Simulation summary

- AgCuAu<sub>2</sub>Sn<sub>2</sub> (#63): PET-OMat-S (machine-learned potential) (remark: without LO-TO splitting) highest-frequency Γ mode without LO–TO splitting 172 1/cm
- TaWMo<sub>3</sub>P<sub>5</sub> (#156): PET-MAD-S 1.6 (machine-learned potential) enthalpy of formation -0.69 eV atom⁻¹
- I6Na2Pd (No. 139): PBE atomic volume 37.6 Å³ per atom
- Ta<sub>5</sub>C<sub>6</sub> (#193): PBE average DOS within approximately ±0.4 eV of the Fermi level 0.314 states/eV per atom
- Cu<sub>2</sub>SSe (#187), pressurized to 3 GPa: PBE computed band-gap energy 0.00 eV
- Ga2InN3 (P-3m1): PBEsol lowest zone-center optical phonon frequency (negative if imaginary) 106.1 1/cm, mean high-frequency relative permittivity 9.053, orientationally averaged refractive index in the long-wavelength limit 3.009; vs expt.: Ga2InN3 (alloy, P63mc): electronic permittivity = 5.48 (film, NIR-UV spectroscopic ellipsometry)
- CuP<sub>2</sub> (#14), strained +0.75% in shear between [010] and [001]: LDA (remark: doubtful) electron effective mass m* 0.36 mₑ
- wurtzite ZnO: PBE lowest zone-center optical phonon frequency (negative if imaginary) 92.37 1/cm